Computed values

Task: estimate the r2SCAN meta-GGA result for SrCuSb (#194).
Answer: volume 26.2 Å³/atom

In the lab, WO2 (P21/c) shows a volume of 11.09 Å³/atom (diffraction).
Q: What does RPBE give for rutile WO2 (P42/mnm)?
A: The volume is 11.5 Å³/atom.

Q: What does GGA-PBEsol give for IrAgCuIn (#47) (under biaxial strain of -0.75% in the (001) plane)?
A: The volume is 15.2 Å³/atom.

Task: estimate the GGA-PBEsol result for Hf3Sn3N8 (#166).
Answer: volume 13.1 Å³/atom

Task: estimate the GGA-PBEsol result for CdSbSnI (#59).
Answer: volume 29.7 Å³/atom

Task: estimate the PET-OMAD-S (machine-learned potential) result for Cd2Sn4S3Se3 (#10) (under biaxial strain of +1% in the (100) plane).
Answer: volume 23.9 Å³/atom

Experiment gives PtSi (Pnma) a volume of 14.79 Å³/atom (diffraction).
Q: What does PET-OMat-S (machine-learned potential) give for platinum silicide (#216)?
A: The volume is 19.9 Å³/atom.

In the lab, unstrained SiO2 (Fd-3m) shows a volume of 15.04 Å³/atom (diffraction).
Task: estimate the DFT-LDA result for silica (#227) ([111] axis strained uniaxially by +2.4%).
Answer: volume 17.2 Å³/atom